Simulation summary

| Crystal | Space group | Case | Functional | Volume [Å³ per atom] | experiment |
|---|---|---|---|---|---|
| cuprite-type silver(I) oxide | - | - | PET-OMat-S (machine-learned potential) | 18.6 | volume 17.98 Å³/atom (diffraction) |
| ordered Hg0.5Zn0.5F2 | I4_1/amd | - | SevenNet-0 (machine-learned potential) | 12.7 | - |
| InGa3Al2As6 | Cm | - | MACE-MPA-0 (machine-learned potential) | 24.5 | - |
| ThPb | R-3m | - | PET-MAD-S 1.6 (machine-learned potential) | 30.6 | ThPb (I41/amd): volume 29.15 Å³/atom (diffraction) |
| Mg2ZnO3 | P-3m1 | +3% uniaxial strain along [0001] | revPBE+D3(BJ) | 9.7 | - |
| LaFeNi4 | P-6m2 | +1.5% biaxial strain in the (0001) plane | MACE-MPA-0 (machine-learned potential) | 15.0 | - |
| ordered KCl0.5Br0.5 | R-3m | +0.5% biaxial strain in the (0001) plane | DFT-r2SCAN | 33.7 | - |
| Ge5Si | P3m1 | - | DFT-PBEsol | 22.4 | - |
| Pb2TiSnO6 | Pmm2 | -0.5% biaxial strain in the (001) plane | SevenNet-0 (machine-learned potential) | 13.8 | - |
| ordered In0.6Ga0.4Sb | Cm | -2.4% uniaxial strain along [100] | DFT-r2SCAN | 32.2 | - |
| Bi2Se | I4_1/amd | +0.5% uniaxial strain along [001] | DFT-PBEsol | 31.3 | - |
| PtNi3Al4 | P4/mmm | +0.8% biaxial strain in the (001) plane | MACE-MPA-0 (machine-learned potential) | 12.7 | - |
| hexagonal sodium bismuthide | P6_3/mmc | - | PBEsol+D4 | 30.1 | - |
| wurtzite GaN | P63mc | -1.2% biaxial strain in the (11-20) plane | GFN1-xTB (tight binding) | 12.7 | unstrained GaN (P63mc): volume 11.52 Å³/atom (diffraction) |
| NiZrP2 | P4/nmm | - | DFT-PBEsol | 14.1 | - |
| ordered InP0.5As0.5 | P3m1 | +2% biaxial strain in the (0001) plane | PET-OMat-S+D3(BJ) (machine-learned potential) | 27.8 | - |
| ordered YMg1.5Cd2.5 | Amm2 | - | PET-OMat-S (machine-learned potential) | 24.8 | - |
| α-gallium | - | - | BLYP | 22.6 | volume 19.59 Å³/atom (diffraction) |
| ordered W0.375Mo0.625N | P3m1 | +0.8% uniaxial strain along [0001] | PET-OMat-S (machine-learned potential) | 10.2 | - |
| BaCr2Sb2O7 | C2 | - | PBE+U | 18.9 | - |
| B2NP | P3m1 | - | DFT-PBEsol | 8.7 | - |
| niobium oxytrichloride | P4_2/mnm | -1.2% biaxial strain in the (001) plane | rev-vdW-DF2 | 22.1 | unstrained NbOCl3 (P42/mnm): volume 23.40 Å³/atom (diffraction) |
| α-cristobalite silica | P4_12_12 | +3.6% biaxial strain in the (001) plane | non-SCC DFTB (tight binding) | 14.7 | unstrained SiO2 (P41212): volume 14.40 Å³/atom (338 K, diffraction) |
| Ca2In2O5 | Pmm2 | - | DFT-r2SCAN | 15.5 | - |
| WCoGe | P3_112 | - | BLYP | 14.6 | - |
| MgAg2Al | Fm-3m | - | vdW-DF-C09 | 16.9 | - |
| Sn5Ge7 | C2 | +1.5% biaxial strain in the (010) plane | DFT-r2SCAN | 25.6 | - |
| ScYAl2O6 | R32 | at 1.5 GPa | DFT-PBEsol | 9.7 | - |
| Au3Ge | Fm-3m | - | DFT-r2SCAN | 17.9 | - |
| Li2TiWO6 | P4/mmm | - | DFT-r2SCAN | 11.3 | - |
| orthorhombic ruthenium diboride | - | - | DFT-PBE | 9.0 | volume 8.97 Å³/atom (diffraction) |
| NbWAl10 | P312 | - | DFT-PBE | 15.8 | - |